DFT results

- monoclinic TaLi3O4 (No. 13): HSE06 atomic volume 9 Å³ per atom [experiment: TaLi3O4 (C2/c): volume = 9.43 Å³/atom (293 K, diffraction)]
- monoclinic Ti4Se (No. 13): r2SCAN atomic volume 19 Å³ per atom
- monoclinic Hf2P2O12S (No. 7): r2SCAN+rVV10 atomic volume 14 Å³ per atom
- rhombohedral ZnPtBa2 (No. 160): r2SCAN atomic volume 38 Å³ per atom
- Bi2SnS4 (R-3m): rev-vdW-DF2 atomic volume 26 Å³ per atom
- monoclinic Ag3Pd6Ge (No. 12): r2SCAN atomic volume 16 Å³ per atom
- tetragonal BeAs2 (No. 98): r2SCAN+rVV10 atomic volume 18 Å³ per atom
- tetragonal In5CuTe8 (No. 81): r2SCAN+rVV10 atomic volume 34 Å³ per atom